DFT results

According to AM05, γ-Si3N4 (remark: doubtful: it includes the strain energy of another functional's geometry) has a ΔE_f of -1.1 eV atom⁻¹. In experiments on it, the formation enthalpy is -776 kJ/mol (powder, oxide melt drop solution calorimetry). At the DFT (r2SCAN) level, orthorhombic Sn2Au2NiIn in Immm, no. 71 shows a ΔE_f of 0.0 eV atom⁻¹.